Calculated properties

hybrid DFT (HSE06) run on B3Al4As6Sb in Imm2 finished: density = 4.363 g/cc, average nearest-neighbour interatomic distance = 2.284 Å, unit cell dimension a = 3.741 Å, b = 3.752 Å, c = 38.59 Å, average nearest-neighbor distance at the 4-coordinate B site = 2.203 Å
DFT (PBEsol) run on Ba3Ge2Si2 in #71, under 4.5 GPa finished: mean density of states in a window of roughly ±0.2 eV centred on E_F = 0.550 states/eV per atom
hybrid DFT (HSE06) run on NiMn2NbO6 (nickel manganese niobium oxide) in #1 finished: VRH shear modulus G = 65.93 GPa, Hill-averaged Young's modulus = 174.9 GPa, largest local magnetic moment (spin contribution) = 4.332 Bohr magnetons, ν (Hill average) = 0.326, longitudinal wave velocity of the polycrystalline aggregate = 6.846 km/s, polycrystalline transverse sound velocity = 3.475 km/s
rVV10 run on C16H4Cl4N4 in #2 finished: mean atomic volume = 12.4 Å3/atom; vs observed: volume = 12.89 Å³/atom (296 K, diffraction)